Q: What does PBE0 give for InTe (R-3m)?
A: The theoretical lowest direct bandgap is 1.434 eV.
In experiments on InTe (I4/mcm), the band gap is 0.22 eV (polycrystal, optical absorption).

Task: estimate the PBEsol+DMFT result for Hf3Ti2In (Cmmm).
Answer: maximum PM-phase persistent d-shell moment 0.234 Bohr magnetons, largest unscreened (instantaneous) d-shell local moment 1.651 Bohr magnetons and effective mass enhancement 1.122

Task: estimate the r²SCAN+rVV10 result for BaRa3Pd2O6 (C2).
Answer: formation energy -2.14 eV atom⁻¹

Q: What does AM05 give for MgSiPBi (I212121)?
A: The formation energy is -0.04 eV atom⁻¹.

Task: estimate the PET-OMat-S (machine-learned potential) result for Ga7PAs6 (R3m).
Answer: formation energy -0.34 eV atom⁻¹

Task: estimate the HSE06 result for LaScS2 (P4/mmm).
Answer: theoretical energy band gap 0.00 eV

Q: What does TM give for CdAlB4 (P6/mmm)?
A: The density of states N(E) averaged over approximately EF ± 0.2 eV is 0.145 states/eV per atom.

Task: estimate the PET-OMat-S (machine-learned potential) result for Ta3NbCr8 (P-4m2).
Answer: lowest zone-centre optic mode frequency (negative when imaginary) 109.2 cm-1

Task: estimate the PET-OMAD-S+D3(BJ) (machine-learned potential) result for SrMg2N2 (P-3m1) (-1% isotropic strain within the (0001) plane).
Answer: average lattice thermal conductivity at 300 K 13.23 W m⁻¹ K⁻¹, κL perpendicular to c at 300 K 15.20 W m⁻¹ K⁻¹, c-axis lattice thermal conductivity at 300 K 9.287 W m⁻¹ K⁻¹ and directionally averaged lattice thermal conductivity at 300 K without isotope scattering 13.50 W m⁻¹ K⁻¹

Task: estimate the rev-vdW-DF2 result for HfPtS4 (P-3m1).
Answer: theoretical lowest direct bandgap 1.251 eV

Q: What does PBEsol give for Ba3MgO (Pm-3m) (+2% isotropic strain within the (001) plane)?
A: The density of states N(E) averaged over approximately EF ± 0.2 eV is 0.966 states/eV per atom, the strain-induced change in total energy is 1.926 meV atom⁻¹ and the mean in-plane stress σ∥ (positive = tensile) is 0.507 GPa.

Task: estimate the r2SCAN result for LuScSe2 (R-3m).
Answer: volume 21.2 Å^3/atom

Task: estimate the HSE06 result for Cs2MoOBr5 (I4mm) (-3% isotropic strain within the (001) plane).
Answer: net magnetization 0.11 μB per atom

Task: estimate the PBEsol result for CdHfO3 (R-3) (lattice fixed to that of MgHfO3).
Answer: lowest zone-centre optic mode frequency (negative when imaginary) 113.5 cm-1, average electronic part of the relative permittivity 4.759, n∞ (orientational average) 2.181 and signed birefringence (nε − nω) -0.109

Q: What does PBEsol on HSE06 bands + SOC give for rock-salt CdS (Fm-3m) (+1% biaxial strain in the (001) plane) (remark: doubtful)?
A: The isotropically averaged electron mobility μe at 300 K is 182.5 cm2/V·s, the average electron mobility μe parallel to the strain plane at 300 K is 200.3 cm2/V·s, the electron mobility perpendicular to the strained plane at 300 K is 146.9 cm2/V·s, the p-type carrier mobility at 300 K (orientational average) is 26.88 cm2/V·s, the μh (strain-plane average, 300 K) is 19.76 cm2/V·s and the 300 K hole mobility in the direction normal to the strained plane is 41.11 cm2/V·s.
Measurements on unstrained CdS (P63mc) find an electron mobility of 0.03 m²/(V s) (300 K, drift mobility, intrinsic). Measurements on unstrained CdS (wurtzite, P63mc) find a hole mobility of 50 cm²/(V s) (300 K).

Task: estimate the PBEsol result for La3Y3Au4Zn2 (I4/mmm).
Answer: density of states N(E) averaged over approximately EF ± 0.4 eV 0.807 states/eV per atom, Hill shear modulus 24.98 GPa, modulus of elasticity (Hill average) 67.34 GPa, maximum phonon frequency at Γ (simulation cell) 153.0 cm-1, formation energy referenced to the P4/mmm phases of Y3Au2Zn and La3Au2Zn 22.11 meV atom⁻¹ and polycrystalline Poisson's ratio ν (Hill average) 0.348